Formula; Symmetry; System; measured; Functional; Remark; Result
BN; P-6m2; -; optical gap 6.04 eV (deep-UV cryogenic micro-photoluminescence of the exciton); LDA; -; "calculated largest Eg near the Fermi energy 4.164 eV; calculated highest occupied to lowest unoccupied eigenvalue gap 4.164 eV"
Cd3Cu3P4; P-43m; -; -; LAK; -; electronic density of states near the Fermi level (within about 0.4 eV) 0.472 states/eV per atom
Hf3Zr; P-6m2; -; -; GGA-PBE; -; elastic Debye temperature θD 250.1 K
CsSeO4; I41/amd; (001) surface, 10.9 Å film; -; GGA-PBEsol; -; work function Φ 7.45 eV
Mg2SSe; R-3m; neutral Mg self-interstitial, 28-atom cell; -; GGA-PBE; -; calculated largest Eg near the Fermi energy 1.774 eV
Cr2FeS4; I41/amd; Ti-on-Cr substitution, 1 in 8; -; r²SCAN; doubtful: it includes the strain energy of another functional's geometry; substitutional energy -1.00 eV
(110)-oriented Fe2MnNi3 surface; Pmmm; 8.1 Å film; -; GGA-PBEsol; -; "mean NN distance 2.418 Å; film thickness measured between the outermost atomic centers 6.527 Å; smallest interatomic separation 2.380 Å"
Mo3S5Se3W; Pm; -; -; r²SCAN+rVV10; -; "length of lattice vector a 5.576 Å; lattice constant b 3.224 Å; lattice constant c 12.78 Å; density 6.281 g cm⁻³; mean NN distance 2.434 Å; lattice parameter β (conventional cell) 90.45 °"